beta-trilithium vanadate
functional: r²SCAN
static dielectric constant: 6.5
lab value: static permittivity = 6.65 (powder, microwave dielectric measurement)

zinc-blende AlAs (space group F-43m), at 3 GPa
functional: GGA-PBEsol
lattice constant a: 5.613 Å
density: 3.828 g/cm³
mean distance to the nearest neighbour: 2.430 Å
lab value: AlAs (cubic, F-43m) at ambient pressure: a = 5.66 Å (single crystal, 300 K); AlAs (zincblende, F-43m) at ambient pressure: density = 3.76 g/cm³

K2CoSe2O6 (space group C2/m)
functional: PBE+U
volume: 15.6 Å³ per atom

ordered CdSe0.25Te0.75 (space group Pmm2)
functional: GGA-PBEsol
volume: 32.7 Å³ per atom

CeYCo4Si4 (space group C2/m), under biaxial strain of -2% in the (001) plane
functional: LDA
energy relative to the unstrained cell: 11.45 meV/atom
mean in-plane stress, positive in tension: -6.562 GPa

GeSnBr2I2 (space group R3m), under uniaxial strain of -2.4% in the [1-100] direction
functional: rev-vdW-DF2
energy relative to the unstrained cell: 1.790 meV/atom
uniaxial stress, positive in tension: -0.660 GPa

Sr2TiMnTe6 (space group P-3m1)
functional: GGA-PBE
density of states within about 0.2 eV of the Fermi level: 0.609 states/eV per atom
spin polarisation near the Fermi level: 18.48 %
largest spin moment on one atom: 3.428 μB

TiSn2SSe5 (space group P3m1), under uniaxial strain of +3% in the [11-20] direction, other dimensions fixed
functional: PET-OMat-S+D3(BJ) (machine-learned potential)
energy relative to the unstrained cell: 6.686 meV/atom
uniaxial stress, positive in tension: 2.900 GPa

V4P (space group Pm-3m)
functional: r²SCAN
remark: doubtful
calculated band gap: 0.00 eV

Hg4S2SeTe (space group P3m1)
functional: LDA
volume: 27.8 Å³ per atom

Ge3ZrO8 (space group Amm2)
functional: SevenNet-l3i5 (machine-learned potential)
volume: 11.1 Å³ per atom

GaAl2P3 (space group Cm)
functional: PET-OMat-S+D3(BJ) (machine-learned potential)
formation energy: -0.52 eV per atom

manganese metatitanate (space group R3c)
functional: r²SCAN
calculated band gap: 1.63 eV

In3GaP2As2 (space group Amm2), at 2 GPa
functional: GGA-PBEsol
remark: doubtful: the gap is so narrow that the bands may be inverted
hole mass (harmonic mean over directions): 0.062 m_e

Ga2SiTe (space group P3m1), +2% biaxial strain in the (0001) plane, other dimensions held
functional: r2SCAN+rVV10
calculated band gap: 0.00 eV

rock salt lithium bromide
functional: rSCAN
calculated smallest direct gap: 5.792 eV
lab value: band gap = 7.6 eV (NaCl structure)

ScGaO3 (space group R3c)
functional: GGA-PBE
lattice constant a: 5.229 Å
lattice constant c: 13.96 Å
density: 4.902 g/cm³
mean distance to the nearest neighbour: 1.980 Å
shortest distance from Ga to another atom: 1.954 Å

TaNb2C3 (space group P-6m2), lattice parameters set to TaNb2N3 values
functional: GGA-PBE
mean distance to the nearest neighbour: 2.235 Å
mean distance from the C site to its 6 nearest neighbours: 2.236 Å

Ba2CdHgTe4 (space group Pmn21)
functional: HSE06@PBE
calculated band gap: 1.62 eV

WS2 (space group P63/mmc), -0.75% uniaxial strain along [1-100]
functional: PBE+D3(BJ)
volume: 17.3 Å³ per atom
lab value: unstrained WS2 (P63/mmc): volume = 17.68 Å³/atom (diffraction)

cubic perovskite lanthanum aluminium oxide, 6 GPa
functional: PET-OMAD-S (machine-learned potential)
volume: 10.6 Å³ per atom
lab value: LaAlO3 (Pm-3m) at ambient pressure: volume = 11.08 Å³/atom (diffraction)

MgY4ScFe2 (space group R-3m)
functional: GGA-PBE
density: 4.694 g/cm³
mean distance to the nearest neighbour: 3.068 Å
lattice constant a: 5.064 Å
lattice constant c: 25.64 Å
mean distance from the Fe site to its 14 nearest neighbours: 3.351 Å

MnMoS3 (space group P21/m)
functional: GGA-PBEsol
remark: not the ground state
volume: 16.8 Å³ per atom

InGaAlP3 (space group P3m1), -1% biaxial strain in the (0001) plane
functional: GW (G₀W₀@LDA)
calculated smallest direct gap: 1.938 eV

Sr3HfZrO7 (space group I4mm)
functional: r²SCAN
remark: doubtful: it includes the strain energy of another functional's geometry
formation energy: -3.55 eV per atom

gallium monoselenide, 2D sheet, lattice parameters set to GaTe values
functional: GGA-PBE
mean electron effective mass: 0.20 electron masses

AgAu2In (space group F-43m)
functional: GGA-PBEsol
density of states within about 0.2 eV of the Fermi level: 0.269 states/eV per atom
mean Fermi velocity: 13.22 10⁵ m/s

IrCuHg2 (space group P4/mmm)
functional: GGA-PBE
density of states within about 0.2 eV of the Fermi level: 0.424 states/eV per atom
mean Fermi velocity: 6.320 10⁵ m/s

Ag6GaBi (space group Pmm2), under biaxial strain of -1.5% in the (001) plane
functional: SevenNet-0 (machine-learned potential)
volume: 19.8 Å³ per atom

In4Bi3Sb (space group P-43m)
functional: r2SCAN+D3(BJ)-ATM
longitudinal speed of sound in a polycrystal: 3.036 km/s
transverse speed of sound in a polycrystal: 1.590 km/s
elastic Debye temperature: 158.6 K

YAlN2 (space group P3m1), under biaxial strain of -2.4% in the (0001) plane
functional: GGA-PBE
calculated smallest direct gap: 2.610 eV

GaP (space group R-3m)
functional: HSE06@PBE
calculated band gap: 1.43 eV
lab value: GaP (phase not stated): band gap = 2.24 eV (indirect, approximate)